Computed values

Compound  Symmetry  Case  Functional  Remark  Result  measured
Ca2Fe2P2CN  Imma  -  rev-vdW-DF2  -  total magnetic moment per atom 0.25 μB per atom  -
Zr2TiGa2  P4/mbm  (100) surface, 7.0 Å film  DFT (r2SCAN)  -  N(E) within ~0.2 eV of E_F 0.627 states/eV per atom; spin polarization around the Fermi energy 1.33 %; maximum site-projected spin moment 1.212 μ_B  -
La4AgZn2Al  R-3m  -  DFT-PBEsol  without LO-TO splitting  top zone-centre optical mode 214 cm-1  -
Ag3Al7(110)  C2/m  film thickness 5.8 Å  DFT (r2SCAN)  -  mean distance to the closest neighbouring atom 2.646 Å; slab thickness d between the centres of the outermost atoms 5.504 Å; minimum nearest-neighbour distance 2.625 Å  -
ZrTiZn4  F-43m  -  hybrid DFT (HSE06)  -  N(E) within ~0.4 eV of E_F 0.313 states/eV per atom; spin polarization around the Fermi energy 1.73 %; maximum site-projected spin moment 1.631 μ_B  -
Rh4Cu  R-3m  (10-11) surface, 6.9 Å film  HSE12s  -  N(E) within ~0.2 eV of E_F 0.784 states/eV per atom  -
SnGe3Se3Te(11-20)  R3m  film thickness 8.1 Å  DFT-PBEsol  -  calculated band gap 0.60 eV  -
Y2Ge5(100)  Pmmn  film thickness 3.9 Å  DFT (r2SCAN)  -  mean distance to the closest neighbouring atom 2.627 Å; slab thickness d between the centres of the outermost atoms 3.770 Å; minimum nearest-neighbour distance 2.476 Å  -
Mg3Cd3Zn2O8  C2/m  neutral O-site vacancy (site 3 of 4), 32-atom supercell  DFT (LDA)  -  calculated largest gap near E_F 0.585 eV; calculated highest occupied to lowest unoccupied eigenvalue gap 0.585 eV  -
ZrNbRu2  P4/mmm  neutral Nb-on-Ru antisite defect, 32-atom supercell  rMS-RPBEl  -  N(E) within ~0.4 eV of E_F 0.769 states/eV per atom  -
TiIrCuAl  F-43m  Ni-for-Ir substitution, substituted fraction x = 1/8  AM05  -  N(E) within ~0.4 eV of E_F 0.625 states/eV per atom  -
IrCu3Al6(11-20)  P3m1  film thickness 8.3 Å  r²SCAN+SOC  doubtful: it includes the strain energy of another functional's geometry  surface energy σ 1.43 J m⁻²  -
Tl2ZrSe3  P21/m  neutral Se vacancy (3-fold site), 24-atom cell, from the pure elements  r²SCAN+SOC  doubtful: it includes the strain energy of another functional's geometry  ΔE_f 3.47 eV  -
Cs4CrTe4(110)  I-42m  film thickness 15.9 Å  DFT (r2SCAN)  -  ionisation energy 3.74 eV  -
Mn3Sn  -  film with its surfaces parallel to the (10-10) planes, thickness of about 9 Å, with substitution of the outermost Sn by Ge  hybrid DFT (HSE06)  -  total magnetic moment per atom 2.76 μB per atom  -
RhPtGe2  Pmn21  Co substituting for Rh, 1 in 8  MACE-MPA-0 (machine-learned potential)  -  substitution energy E_sub 0.79 eV  -
ordered PbSe0.5Te0.5  P2/m  Sb-for-Se substitution (site 2 of 2), substituted fraction x = 1/6  PET-MAD-S 1.6 (machine-learned potential)  -  substitution energy E_sub 1.24 eV  -
CsVSe3(110)  C2221  film thickness 19.4 Å  hybrid DFT (HSE06)  doubtful: it includes the strain energy of another functional's geometry  surface energy σ 0.10 J m⁻²  -
RuFeAl2  Fm-3m  Pb-for-Al substitution, substituted fraction x = 1/16  AM05  doubtful  net spin magnetisation per cell 9.316 μ_B  -
SrCaSn2Te4  P2/m  Bi-for-Sn substitution (site 1 of 2), substituted fraction x = 1/8  hybrid DFT (HSE06)  -  calculated highest occupied to lowest unoccupied eigenvalue gap 0.000 eV  -
α-PbO2-type SnO2  -  Au-for-Sn substitution, substituted fraction x = 1/8  hybrid DFT (HSE06)  -  calculated largest gap near E_F 1.545 eV; calculated highest occupied to lowest unoccupied eigenvalue gap 1.545 eV; net spin magnetisation per cell 1 μ_B; maximum site-projected spin moment 0.414 μ_B  SnO2 (Pbcn): band gap 3.74 eV (film, optical transmission)
HfTi3CrC5  R3m  neutral Hf vacancy, 40-atom cell, from the pure elements  PET-OMat-S (machine-learned potential)  -  ΔE_f 7.99 eV  -
Ag7Sn  Fm-3m  Pb-for-Sn substitution, substituted fraction x = 1/4  DFT-PBEsol  doubtful  N(E) within ~0.4 eV of E_F 0.298 states/eV per atom  -
MgSiO3 post-perovskite  Cmcm  (110) surface, 5.2 Å film  hybrid DFT (HSE06)  -  calculated band gap 5.37 eV  bulk MgSiO3 (enstatite, Pbca): band gap 8.8 eV (300 K, normal-incidence specular reflectance)